First-principles data

Task: estimate the r2SCAN+SOC result for Cd3Pt in No. 12.
Answer: theoretical band gap 0.00 eV

Q: What does optPBE-vdW give for CaCl4InTl in No. 8?
A: The volume is 30.2 Å³/atom.

Task: estimate the PET-OMat-S (machine-learned potential) result for BaCaIn2Zn2 in No. 164.
Answer: bulk modulus 33 GPa

Q: What does r2SCAN+D4 give for BaBiIO2 in No. 107?
A: The volume is 24.4 Å³/atom.
Measurements on BaBiIO2 (Cmcm) find a volume of 24.69 Å³/atom (diffraction).

Q: What does r2SCAN give for YSc2InN4 in I4/mmm (-1% uniaxial strain along [110])?
A: The mean transverse strain is 0.220 %.

Q: What does MS1 give for ClI2Rb3 in No. 71?
A: The volume is 47.5 Å³/atom.

Task: estimate the HSE06 result for InMg2Ni3 in No. 166.
Answer: density of states within about 0.2 eV of the Fermi level 0.379 states/eV per atom

Q: What does HSE06 give for CdHgSe4Zn2 in No. 156 (pressurized to 4 GPa)?
A: The theoretical smallest direct gap is 1.206 eV.

Task: estimate the HSE06 result for NaNbO2 in No. 160.
Answer: theoretical smallest direct gap 2.470 eV

Task: estimate the rVV10 result for Hf2ReS3Te3 in No. 156.
Answer: bulk modulus 35 GPa

Q: What does r2SCAN give for Al2GaN3 in No. 156 (under biaxial strain of +2% in the (0001) plane)?
A: The lattice constant a is 3.183 Å, the lattice constant c is 7.591 Å, the density is 4.131 g/cm³, the mean distance to the nearest neighbour is 1.908 Å, the shortest distance from Ga to its first shell of neighbours is 1.955 Å and the longest distance from Ga to its first shell of neighbours is 1.965 Å.

Q: What does WC give for As2Ir2Sr in No. 139?
A: The theoretical band gap is 0.00 eV.

Q: What does PBEsol give for Mo5Sc in No. 12 (under biaxial strain of +1.5% in the (001) plane)?
A: The lowest optical phonon at the zone centre (negative if imaginary) is 141.1 cm⁻¹.

Task: estimate the OFR2 result for N4ScTi3 in No. 65.
Answer: volume 9.8 Å³/atom

Q: What does r2SCAN give for O3-CoLiO2 (+1.2% uniaxial strain parallel to [1-100])?
A: The energy relative to the unstrained cell is 1.265 meV/atom and the uniaxial stress, positive in tension is 4.257 GPa.

Task: estimate the HSE12+SOC result for GeIn2Te4 in No. 160.
Answer: theoretical band gap 0.00 eV

Task: estimate the rev-vdW-DF2 result for FePPd in No. 129.
Answer: density of states within about 0.2 eV of the Fermi level 1.045 states/eV per atom, spin polarisation near the Fermi level -36.09 % and largest spin moment on one atom 0.423 μB

Q: What does r2SCAN+rVV10 give for Ag2Al2SSe3 in No. 5?
A: The formation energy is -0.77 eV/atom.

Q: What does r2SCAN give for O3TiZn in No. 36 (-1.5% uniaxial strain parallel to [010]) (remark: without LO-TO splitting)?
A: The highest zone-center phonon is 778 cm-1.

Task: estimate the PET-OMAD-S (machine-learned potential) result for SiSn in No. 186 (under biaxial strain of -2% in the (0001) plane).
Answer: energy relative to the unstrained cell 8.359 meV/atom and mean in-plane stress, positive in tension -2.540 GPa

Q: What does PBEsol give for AgCuPS4 in No. 82?
A: The bulk modulus is 43 GPa.

Q: What does PBEsol give for O2SrZn in No. 166?
A: The static dielectric constant is 7.0.

Task: estimate the PBEsol result for Nb2PtSi2 in No. 71.
Answer: formation energy -0.79 eV/atom

Task: estimate the r2SCAN+rVV10 result for PbS6Si2Sn in No. 149.
Answer: formation energy -0.65 eV/atom